Compound; Space group; Case; measured; Functional; Remark; Result
TiTe; No. 129; -; -; r²SCAN+D3(BJ); -; "a-axis length 3.559 angstrom; c 7.020 angstrom"
MgHg4STe4 (100); No. 119; slab thickness = 6.8 Å; -; r²SCAN+D3(BJ)-ATM; -; E_surf 0.30 J m-2
RuRh2; P-3m1; (11-20) surface, 4.0 Å film; -; optB86b-vdW; -; electron work function 4.68 eV
UOSe; No. 129; -; ordered moment 2.21 μB (for U, 4.2 K); DFT (PBEsol); -; highest spin moment of any atom 1.622 μB
AlB2P2As (100); No. 5; slab thickness = 15.4 Å; -; hybrid DFT (HSE06); -; ionization potential (IP) 5.30 eV
Pd5Ag2 (001); No. 15; slab thickness = 3.6 Å; -; r²SCAN+SOC; doubtful: it includes the strain energy of another functional's geometry; E_surf 1.59 J m-2
Be2ZnSe3; Cc; -; -; DFT (r2SCAN); -; ΔH_f -0.90 eV per atom
γ-TiAl; -; substitutional K on the Ti site, on 1 of 16 sublattice sites; -; hybrid DFT (HSE06); -; substitution energy 4.72 eV